orthorhombic PdSn2 [No. 58] by PBEsol -> cell volume per atom 22.1 Å³ per atom; vs experiment: PdSn2 (I41/acd): volume = 21.37 Å³/atom (diffraction)
α-N [Pa-3], at 3 GPa by r2SCAN+D4 -> cell volume per atom 15.5 Å³ per atom
rhombohedral WV2C2 [No. 166] by LDA -> cell volume per atom 10.4 Å³ per atom
tetragonal CaPd2Au4 [No. 139] by PBEsol -> cell volume per atom 18.0 Å³ per atom
rhombohedral Ti2NAs [No. 160] by PBEsol -> cell volume per atom 12.5 Å³ per atom
monoclinic Sr2ZrTiO6 [No. 12], +1.6% (001) biaxial strain by rigid-ion Morse (force field) -> cell volume per atom 13.4 Å³ per atom
ε-Fe3N by MACE-MPA-0 (machine-learned potential) -> cell volume per atom 10.2 Å³ per atom; vs experiment: volume = 10.58 Å³/atom (diffraction)
rhombohedral As2S2Te [No. 160] by LDA -> cell volume per atom 21.4 Å³ per atom
hexagonal LaNi3Cu2 [No. 191] by r2SCAN -> cell volume per atom 14.4 Å³ per atom
tetragonal Pt2CuAl [No. 123] by optB86b-vdW -> cell volume per atom 13.9 Å³ per atom
tetragonal Ti2CuPd5 [No. 139] by PET-OMat-S (machine-learned potential) -> cell volume per atom 14.9 Å³ per atom
hexagonal CsLiSe [No. 187] by LDA -> cell volume per atom 28.5 Å³ per atom
tetragonal Y3Pd2Ga [No. 123] by HSE06 -> cell volume per atom 22.1 Å³ per atom
tetragonal HfCo3Zn2 [No. 123] by HSE06 (remark: doubtful: the cell isn't fully relaxed) -> cell volume per atom 14.8 Å³ per atom
tetragonal Hf2GaSb3 [No. 115] by PBEsol -> cell volume per atom 21.5 Å³ per atom
Ba2ZrPbO6 [I4/m] by mBEEF -> cell volume per atom 15.3 Å³ per atom
Mn3Sn2Al [Cmmm] by HSE06 (remark: not the ground state) -> cell volume per atom 19.7 Å³ per atom
orthorhombic ScGa2N3 [No. 44] by r2SCAN -> cell volume per atom 12.4 Å³ per atom
tetragonal In5B2Sb7 [No. 119] by r2SCAN -> cell volume per atom 29.9 Å³ per atom
Mg3CdCu2 [P4/mmm] by r2SCAN+SOC -> cell volume per atom 17.0 Å³ per atom
AlBN2 [Cm] by LDA -> cell volume per atom 8.8 Å³ per atom
monoclinic LaCN2Cl [No. 11] by PET-OMAD-S (machine-learned potential) -> cell volume per atom 16.0 Å³ per atom; vs experiment: volume = 15.92 Å³/atom (diffraction)
orthorhombic Ag5Cu [No. 47] by EAM (force field) -> cell volume per atom 16.4 Å³ per atom
Mg5SeS2Te2 [Imm2] by MS0 -> cell volume per atom 27.4 Å³ per atom
Ca2AgAuP2 [C2/m] by HSE06 -> cell volume per atom 20.9 Å³ per atom
tetragonal RuO2 [No. 136], +1% [100] uniaxial strain by PBEsol -> cell volume per atom 10.3 Å³ per atom; vs experiment: unstrained RuO2 (P42/mnm): volume = 10.46 Å³/atom (diffraction)
cubic RuAg [No. 221] by HSE06 -> cell volume per atom 15.1 Å³ per atom
LaRu2SiAs [I4mm], -0.5% biaxial strain in the (001) plane by PBEsol -> cell volume per atom 17.6 Å³ per atom
L12 PtPd3 [No. 221], -2% (001) biaxial strain by optB86b-vdW -> cell volume per atom 14.8 Å³ per atom
tetragonal W3Si4 [No. 139] by HSE06 -> cell volume per atom 13.7 Å³ per atom
monoclinic Be4Si3CN8 [No. 5], -1.2% [001] uniaxial strain by r2SCAN -> cell volume per atom 8.0 Å³ per atom
GaAl3As3Sb [P3m1] by GFN1-xTB (tight binding) -> cell volume per atom 23.2 Å³ per atom